Calculated properties

formula  space group  functional  result  expt.
HfZrSn2O8  P2  r2SCAN  volume 12.1 Å^3/atom  -
KAg2AuO2  Ibam  HSE06  calculated band-gap energy 1.79 eV  -
trirutile-type Li2MoF6  P42/mnm  r²SCAN+U  E_f -2.98 eV/atom  -
Al(SCN)Cl2  Pm  r²SCAN+rVV10  min. optical phonon freq. 71 cm⁻¹; highest zone-centre phonon wavenumber with the longitudinal-optical (LO) correction 2179 cm⁻¹; combined spectral width of the hyperbolic regions 325 cm⁻¹; lowest IR-active phonon frequency 150 cm⁻¹  -
tetragonal BiOBr  P4/nmm  r²SCAN+rVV10  exfoliation energy (E_exf) 19.4 meV Å⁻²  -
KYCdTe3  Cmcm  DD-r²SCANH with spin-orbit coupling  DD-r²SCANH E_g(min. direct) − E_g(fundamental) 0.08 eV  -
Lu2Te7  C2/m  r²SCAN+rVV10  ρ 6.86 g cm⁻³; formation energy with respect to competing phases 112 meV atom⁻¹; E_coh 3.72 eV/atom; N(E_F) 0.20 per eV per atom  -
SmInSe2  R-3m  r²SCAN+rVV10  ρ 6.04 g cm⁻³; formation energy with respect to competing phases 62 meV atom⁻¹  -
Al(SeO3)F  P3  HSE06  calculated smallest direct gap 6.66 eV  -
Hf3Hg2B4  P-3m1  r²SCAN+rVV10  width of the hyperbolic energy window 0.00 eV; C* value in CIELAB colour space 4; L* 80; a* 1; yellowness (b*) 4; lowest plasma energy ħω_p over all polarisations 2.42 eV  -
LiGaS2  I-42d  DD-r²SCANH with spin-orbit coupling  calculated band-gap energy 5.07 eV  LiGaS2 (Pna21): optical gap 4.02 eV (at 80 K, from a Tauc plot of absorption, on a single crystal)
LiBa2NpO6  I4/m  r2SCAN  formation energy with respect to competing phases -18 meV atom⁻¹  -
Li2Mg4Hf9N14  C2/m  r²SCAN+rVV10  ρ 9.51 g cm⁻³; formation energy with respect to competing phases 81 meV atom⁻¹; E_coh 6.44 eV/atom; N(E_F) 0.14 per eV per atom  -
CaMg2TeO6  R3  r²SCAN, of the electrons alone, at long wavelengths  real part of the refractive index 1.820; birefringence 0.021  -
TlCrSnS4  P2/m  r²SCAN+rVV10  average electron effective mass 0.82 m₀  -
CsSn(CO3)F  Cm  r2SCAN  magnetic moment per atom 0.00 Bohr magnetons per atom  -
BaZnI  P-3m1  r²SCAN+rVV10  volume 38.4 Å^3/atom  -
Ca2PdTe  R-3m  r²SCAN+rVV10  min. optical phonon freq. 80 cm⁻¹; highest zone-centre phonon wavenumber with the longitudinal-optical (LO) correction 229 cm⁻¹  -
Ga  R-3m  r2SCAN  ρ 6.26 g cm⁻³; E_coh 2.74 eV/atom; N(E_F) 0.32 per eV per atom  Ga (Cmce): cohesive energy 2.82 eV per atom (heat of atomization); Ga (α, Cmce): density 5.9 g/cm³
LaRh3Al2  P6/mmm  PBE  magnetic moment per atom 0.00 Bohr magnetons per atom  -
CaZnSb2  P4/nmm  PBEsol  E_f -0.53 eV/atom  -
CsNbSe2  P63/mmc  r2SCAN  E_f -1.10 eV/atom  -
RbGeCl3  R3m  r2SCAN  calculated smallest direct gap 2.26 eV  RbGeCl3 (P21/m): optical gap 3.9 eV (powder, UV-visible absorption edge)
Cs2OsO4  I-42d  r2SCAN  calculated band-gap energy 1.12 eV  -
Ta2O3F4  P4/mbm  r2SCAN  E_f -3.26 eV/atom  -
RbLuSn2O6  C2/m  r2SCAN  high-frequency dielectric constant ε_∞ (r2SCAN) 3.33  -
As2P2S4  P21/c  r2SCAN  magnetic moment per atom 0.00 Bohr magnetons per atom  -
Nb4O9I2  Imm2  r²SCAN+rVV10  E_f -2.52 eV/atom  -
CsHfIO6  P312  derived from perturbation theory for the dielectric response (r²SCAN)  largest principal refractive index 1.79; max. principal BEC of Hf 5.56 e  -
Lu2NiPd  Pmma  PBEsol  volume 18.3 Å^3/atom  -
LiPb2SbTe4  C2/m  r²SCAN+rVV10  calculated band-gap energy 0.71 eV  -
CaAu  Cmcm  r²SCAN+rVV10  ρ 7.95 g cm⁻³; formation energy with respect to competing phases -41 meV atom⁻¹; E_coh 3.82 eV/atom; N(E_F) 0.63 per eV per atom  -